Within r²SCAN, cubic Cs2FeCdC6N6 in Fm-3m, #225 (P = 8 GPa) is found to have an atomic volume of 17.3 Å³ per atom. triclinic Mg3HgZn2S2Se4 in P1, #1 was studied in r2SCAN+D4, where its atomic volume equals 24.0 Å³ per atom. SnSi3 in Pmm2 was studied in LDA, where its atomic volume equals 22.4 Å³ per atom. rhombohedral Li2CuRh3S6 in R-3, #148 was studied in r²SCAN, where its atomic volume equals 15.4 Å³ per atom. Within PBEsol, rhombohedral RbYIn2F6 in R3, #146 (P = 6 GPa) is found to have an atomic volume of 17.0 Å³ per atom. Within PET-OMat-S (machine-learned potential), tetragonal BaMgZrSe4 in P4/nbm, #125 is found to have an atomic volume of 33.2 Å³ per atom. orthorhombic K2AuBi in Cmcm, #63 was studied in PBEsol+D3(BJ), where its atomic volume equals 30.9 Å³ per atom. Within PET-MAD-S 1.6 (machine-learned potential), rhombohedral zinc silicon diarsenide in R3m, #160 (ε_biax = -2% in the (11-20) plane) is found to have an atomic volume of 21.2 Å³ per atom. Within PET-MAD-S 1.6 (machine-learned potential), orthorhombic RhAsTe in Pca21, #29 is found to have an atomic volume of 19.9 Å³ per atom. hexagonal TaZnNi in P63/mmc, #194 was studied in SCAN+rVV10, where its atomic volume equals 13.6 Å³ per atom. tetragonal HfTiMo2 in P4/mmm, #123 was studied in TPSS, where its atomic volume equals 16.8 Å³ per atom. Within SG4, Sn5Ge4Si in Imm2 (at 2 GPa) is found to have an atomic volume of 27.0 Å³ per atom. Within r²SCAN, monoclinic LaZnAl in C2/m, #12 is found to have an atomic volume of 23.5 Å³ per atom. cubic AgBC4P4 in P-43m, #215 was studied in PBEsol, where its atomic volume equals 26.7 Å³ per atom. Within PET-OMat-S (machine-learned potential), Ti3Si in Pm-3m is found to have an atomic volume of 15.5 Å³ per atom. AgBiW2O8 in P-1 was studied in HSE06, where its atomic volume equals 13.8 Å³ per atom. Within r²SCAN, tetragonal Al2Se5 in I4/m, #87 (-1% uniaxial deformation along [100]) is found to have an atomic volume of 25.0 Å³ per atom. Within HSE06, tetragonal LaCu2Zn2 in I4/mmm, #139 is found to have an atomic volume of 18.8 Å³ per atom. orthorhombic Zr4CN in Cmmm, #65 (ε_biax = +1% in the (010) plane) was studied in PBEsol, where its atomic volume equals 16.4 Å³ per atom. Within PBEsol, triclinic Lu5ScWO12 in P1, #1 is found to have an atomic volume of 12.4 Å³ per atom. Within PBEsol, L12 TaCo3 in Pm-3m, #221 is found to have an atomic volume of 11.6 Å³ per atom. When it is measured, the volume is 12.36 Å³/atom (diffraction). Within HSE06, Cu2Au2Ag in C2/c is found to have an atomic volume of 15.5 Å³ per atom. orthorhombic Na2AgBr3 in Immm, #71 was studied in PBEsol, where its atomic volume equals 24.8 Å³ per atom. Within WC, orthorhombic Mg4SSe2Te in Pmm2, #25 is found to have an atomic volume of 27.4 Å³ per atom. Within r2SCAN+rVV10, InGeCrF6 in P3 (+0.75% uniaxial strain along [11-20]) is found to have an atomic volume of 15.9 Å³ per atom. trigonal InSbCl6 in P312, #149 was studied in HSE06+D3, where its atomic volume equals 29.6 Å³ per atom. monoclinic CaCdZnTe2Se in C2, #5 was studied in LDA, where its atomic volume equals 31.4 Å³ per atom. Within PBEsol, CuBS2 in I-42d (+0.5% uniaxial strain along [110]) is found to have an atomic volume of 13.8 Å³ per atom. orthorhombic Ru2CoAl3 in Cmmm, #65 was studied in HISS, where its atomic volume equals 12.4 Å³ per atom. monoclinic CdZn4Al2 in C2/m, #12 was studied in r²SCAN, where its atomic volume equals 16.4 Å³ per atom. Within PBE0, rhombohedral In4Ga3P3As4 in R3m, #160 (-1.5% uniaxial deformation along [0001]) is found to have an atomic volume of 24.6 Å³ per atom. NiRhAl2 in P3m1 was studied in PBEsol, where its atomic volume equals 13.5 Å³ per atom.